Computed values

* NbPF (Cmmm): PET-MAD-S 1.6 (machine-learned potential) E_f -1.29 eV/atom
* MoWS2Te2 (P-6m2): DFT-r2SCAN (remark: doubtful: it includes the strain energy of another functional's geometry) E_f -0.53 eV/atom
* magnesium titanium silicide MgTi11Si8 (P4/m): DFT-r2SCAN (remark: doubtful: it includes the strain energy of another functional's geometry) E_f -0.73 eV/atom
* indium gallium aluminum antimonide In3Ga2AlSb6 (Cm): SCAN (remark: doubtful: it includes the strain energy of another functional's geometry) E_f -0.16 eV/atom
* copper scandium aluminum oxide Cu2ScAlO4 (P-3m1): DFT-r2SCAN (remark: doubtful: it includes the strain energy of another functional's geometry) E_f -2.39 eV/atom
* lead titanium tin oxide PbTi2SnO6 (P4/mmm): DFT-PBE E_f -2.25 eV/atom
* Sn2SSe3 (P-3m1), P-3m1 ordering, 25% unlike pairs: DFT-r2SCAN (remark: doubtful: it includes the strain energy of another functional's geometry) E_f -0.45 eV/atom
* intermetallic ScZrPt4 (F-43m): DFT-PBEsol E_f -0.89 eV/atom
* Hg2SeTe (P3m1): RPBE E_f -0.04 eV/atom
* 6H-SiC, initially P63mc, polymorph 2: DFT-r2SCAN E_f -0.36 eV/atom [experimental value: formation enthalpy -65.2 kJ/mol (6H, 298 K)]
* intermetallic TaCoCu (Imma): PET-OMat-S (machine-learned potential) E_f -0.02 eV/atom
* silver chromium sulfide AgCrS2 (C2/m): MACE-MPA-0 (machine-learned potential) (remark: doubtful) E_f -0.49 eV/atom
* Sn3S2Se4 (P-3m1): PET-OMAD-S (machine-learned potential) (remark: doubtful: it includes the strain energy of another functional's geometry) E_f -0.36 eV/atom
* Ho2DyMn (Pnma): DFT-PBE E_f 0.10 eV/atom
* lead niobium oxide Pb4Nb2O9 (P-3m1): DFT-PBE E_f -1.82 eV/atom
* hexagonal SnFe3, ferromagnetic configuration: MS2 (remark: doubtful: it includes the strain energy of another functional's geometry) E_f -0.04 eV/atom
* lead niobium titanium oxide Pb2NbTiO6 (Pmm2): DFT-r2SCAN (remark: doubtful: it includes the strain energy of another functional's geometry) E_f -2.42 eV/atom
* SnReS4 (P2/m): DFT (LDA) (remark: doubtful: it includes the strain energy of another functional's geometry) E_f -0.44 eV/atom
* cesium tin tungsten chloride Cs4SnWCl12 (P4/mmm): DFT-r2SCAN (remark: doubtful: it includes the strain energy of another functional's geometry) E_f -1.68 eV/atom
* BiSBr (Pmmn): rev-vdW-DF2 E_f -0.69 eV/atom [experimental value: BiSBr (Pnma): formation enthalpy -168.2 kJ/mol (powder, 298 K, decomposition pressure measurements)]
* Ta3Nb2C5 (C2/m): TPSS (remark: doubtful: it includes the strain energy of another functional's geometry) E_f -0.70 eV/atom
* magnesium zirconium oxide MgZrO3 (P4mm): SevenNet-0 (machine-learned potential) E_f -2.75 eV/atom
* intermetallic CaHfAu10 (P6/mmm): PET-OMat-S (machine-learned potential) E_f -0.17 eV/atom
* InAlS3 (Cm): r2SCAN+D4 (remark: doubtful: it includes the strain energy of another functional's geometry) E_f -0.98 eV/atom